First-principles data

HLE17 run on rhombohedral TlOsCl₆ (space group No. 166) finished: net magnetic moment μ = 0.00 μB per atom
DFT (PBEsol) run on monoclinic ZnCd₂PbSe₄ (space group No. 6), ordering with Pm symmetry, 46% of pairs unlike finished: theoretical bandgap = 0.30 eV
HSE06 hybrid DFT run on orthorhombic VMgO₃ (space group No. 63), (100) biaxial strain, ε = +2.4% finished: theoretical bandgap = 3.97 eV
r2SCAN meta-GGA run on trigonal In₄B₂P₅Sb (space group No. 156) finished: volume per atom = 22.2 A^3/atom
HSE06 hybrid DFT run on Ni2CuSb (space group P4/mmm) (remark: doubtful: it includes the strain energy of another functional's geometry) finished: formation energy from the elements = -0.14 eV/atom
HSE06 hybrid DFT run on Nb2Co2GaP (space group I-42d) finished: theoretical bandgap = 0.98 eV
r2SCAN+D3(BJ) run on triclinic IrLi₂Br₂Cl₄ (space group No. 2), (001) biaxial strain, ε = -1% finished: unit-cell edge length a = 6.135 Å, b-axis length = 6.220 Å, lattice parameter c = 6.692 Å, theoretical density = 4.429 g/cc, ⟨dNN⟩ = 2.389 Å, shortest bond length from Br to its first coordination sphere = 2.455 Å
r2SCAN meta-GGA run on cubic Cu₂Nb (space group No. 227) finished: net magnetic moment μ = 0.44 μB per atom
r2SCAN+rVV10 run on CsCl-type IrTi, under 12 GPa finished: volume per atom = 14.2 A^3/atom; vs experiment: IrTi (P4/mmm) at ambient pressure: volume = 14.74 Å³/atom (diffraction)
DFT (PBEsol) run on orthorhombic Ga₅Fe₂Sr (space group No. 71) finished: formation energy from the elements = -0.22 eV/atom
revPBE0 run on Ne (space group Im-3m), +1% biaxial strain in the (001) plane finished: theoretical bandgap = 15.78 eV; vs experiment: unstrained Ne (fcc, Fm-3m): band gap = 21.7 eV
r2SCAN meta-GGA run on trigonal Pb₂AlLiO₆ (space group No. 162) finished: theoretical density = 7.971 g/cc, ⟨dNN⟩ = 2.012 Å, unit-cell edge length a = 5.325 Å, lattice parameter c = 4.618 Å, average distance from the Al site to its 6 nearest neighbors = 1.961 Å